compound, symmetry, case, lab value, functional, remark, highest Γ-point phonon frequency [cm^-1]
K2NiF4-type Ca2SiO4, I4/mmm, +2% biaxial (100) strain at constant perpendicular cell length, -, DFT-HSE06, without LO-TO splitting, 729
Pb3SnS2Se2, Cmmm, -, -, rev-vdW-DF2, without LO-TO splitting, 205
YGaCO, R-3m, cell parameters taken from YAlCO, -, DFT-HSE06, without LO-TO splitting, 698
AlGa3N3P, Cm, -, -, DFT-PBEsol, without LO-TO splitting, 599
WAg5, R32, -, -, DFT-PBEsol, without LO-TO splitting, 184
Cd4Co, I4/m, "+2.25% biaxial strain in the (001) plane, other dimensions held", -, DFT-r2SCAN, doubtful; without LO-TO splitting, 214
MgZn3S2Te2, C2, -0.8% uniaxial strain along [100], -, DFT-PBEsol, without LO-TO splitting, 350
Al2S2Se, Imm2, -, -, DFT-PBEsol, without LO-TO splitting, 436
Mg3SSe2, Immm, -, -, PET-OMAD-S (machine-learned potential), without LO-TO splitting, 257
SrZnO2, R-3m, under biaxial strain of +1% in the (10-10) plane, -, r²SCAN+D4, without LO-TO splitting, 762
La2Rh4NiPdB2, I4/mmm, +3% uniaxial deformation along [001], -, DFT-PBEsol, without LO-TO splitting, 628
Al5As4Sb, I-4m2, -0.5% uniaxial strain along [001], -, DFT-r2SCAN, without LO-TO splitting, 383
NiGaF6, R-3, -, -, DFT-r2SCAN, without LO-TO splitting, 632
Mg5Se2Te3, I-4m2, "+1.6% uniaxial strain along [001], other dimensions held", -, DFT-PBEsol, without LO-TO splitting, 294
PbSnTe2, R3m, -2.4% uniaxial deformation along [1-100], "unstrained Pb0.5Sn0.5Te (alloy, cubic rocksalt, Fm-3m): highest zone-centre phonon = 29.04 cm⁻¹ (5 K, inelastic neutron scattering)", DFT-r2SCAN, without LO-TO splitting, 142
PdAg3, I4/mmm, -, -, DFT-PBEsol, without LO-TO splitting, 194
In2PAs, I-42d, -, -, DFT (LDA), without LO-TO splitting, 326
BiSb3P4Se4, P1, -, -, rVV10, without LO-TO splitting, 376
Bi2O2Se, I4/mmm, +1.2% [100]/[001] shear strain, -, DFT-r2SCAN, without LO-TO splitting, 435
CrTiSi2C4, P3m1, -, -, DFT-PBEsol, without LO-TO splitting, 820
Fr2KYI6, Fm-3m, -, -, DFT-PBEsol, without LO-TO splitting, 170
CrPt3, Pm-3m, on the lattice of CrAu3, -, SevenNet-l3i5 (machine-learned potential), without LO-TO splitting, 127
AlBAs2, P-4m2, under biaxial strain of -3% in the (100) plane, -, DFT-PBEsol, without LO-TO splitting, 636
MgZn2Te3, P-4m2, -, -, DFT-PBEsol, without LO-TO splitting, 303
Y2FeZnC, P4/mmm, +2.4% uniaxial deformation along [110], -, DFT-r2SCAN, without LO-TO splitting, 720
AuTlSe2, C2, -, -, DFT-PBEsol, without LO-TO splitting, 193
Fr2LuInI6, Fm-3m, -, -, SOGGA11, without LO-TO splitting, 113
Ba2GeO4, I4/mmm, -1% uniaxial deformation along [001], -, DFT-HSE06, without LO-TO splitting, 559
Ta4W, R-3m, cell parameters taken from V4W, -, DFT-r2SCAN, without LO-TO splitting, 252
LaAlO3, Imma, -, -, PET-OMat-S (machine-learned potential), without LO-TO splitting, 728
MgZr2Rh, P4mm, +1% uniaxial deformation along [110], -, PET-OMAD-S (machine-learned potential), without LO-TO splitting, 301
SrIn2SnO6, R3, on the lattice of CaIn2SnO6, -, DFT-PBEsol, without LO-TO splitting, 655